[HSE06 hybrid DFT] full-Heusler TaRu2Al: lowest q = 0 optical phonon frequency ν_opt (minus sign if imaginary) = 183.3 cm⁻¹
[HSE06 hybrid DFT] HgBe3Se3Te (space group P3m1): lowest q = 0 optical phonon frequency ν_opt (minus sign if imaginary) = 16.57 cm⁻¹
[r2SCAN meta-GGA] rutile GeO2, -1% uniaxial deformation along [110]: lowest q = 0 optical phonon frequency ν_opt (minus sign if imaginary) = 164.0 cm⁻¹, direction-averaged optical dielectric constant = 3.994, mean long-wavelength refractive index = 1.998 [expt.: unstrained GeO2 (P42/mnm): electronic permittivity 4.1 (in the basal plane); unstrained GeO2 (tetragonal, rutile, P42/mnm): refractive index 2.05]
[DFT (PBEsol)] Mg-Rh-Cu compound Mg3RhCu2 (space group No. 123): lowest q = 0 optical phonon frequency ν_opt (minus sign if imaginary) = 106.2 cm⁻¹, phonon-limited in-plane resistivity ρab at 300 K = 7.325 μΩ-cm, phonon contribution to the c-axis resistivity at 300 K = 6.513 μΩ-cm, λ = 0.251, conduction-electron mean free path at 300 K = 16.01 nm
[PET-OMAD-S (machine-learned potential)] Nb-Mo-Rh compound NbMo2Rh (space group No. 40): lowest q = 0 optical phonon frequency ν_opt (minus sign if imaginary) = 91.78 cm⁻¹
[r²SCAN+D3(BJ)] K2MgGeO4 (space group No. 82): lowest q = 0 optical phonon frequency ν_opt (minus sign if imaginary) = 100.4 cm⁻¹, direction-averaged optical dielectric constant = 2.674, mean long-wavelength refractive index = 1.635, birefringence (ne − no) = -0.013
[Stillinger-Weber (force field)] Cd3HgTe4 (cadmium mercury telluride) (space group No. 215): lowest q = 0 optical phonon frequency ν_opt (minus sign if imaginary) = 64.75 cm⁻¹
[rVV10] SnBrI3 (space group No. 4): lowest q = 0 optical phonon frequency ν_opt (minus sign if imaginary) = 18.97 cm⁻¹
[EAM (force field)] Ta-Pd-Cu compound TaPdCu4 (space group No. 216): lowest q = 0 optical phonon frequency ν_opt (minus sign if imaginary) = 53.79 cm⁻¹
[MACE-MPA-0 (machine-learned potential)] PtPdSi4 (platinum palladium silicide) (space group No. 123), at a pressure of 15 GPa (remark: doubtful: it relaxed to a cell whose proportions differ from the given one's by over 8%): lowest q = 0 optical phonon frequency ν_opt (minus sign if imaginary) = -32.24 cm⁻¹
[r2SCAN meta-GGA] NbFeSb half-Heusler: lowest q = 0 optical phonon frequency ν_opt (minus sign if imaginary) = 209.2 cm⁻¹, Tr(κL)/3 at 300 K = 30.43 W/m·K, isotropic average of the lattice thermal conductivity tensor at 300 K in the absence of isotopic disorder = 30.75 W/m·K [expt.: thermal conductivity 17 W/(m K) (polycrystal, 295 K)]
[PET-OMat-S (machine-learned potential)] Tl3TaTe4 (thallium tantalum telluride) (space group No. 217): lowest q = 0 optical phonon frequency ν_opt (minus sign if imaginary) = 23.61 cm⁻¹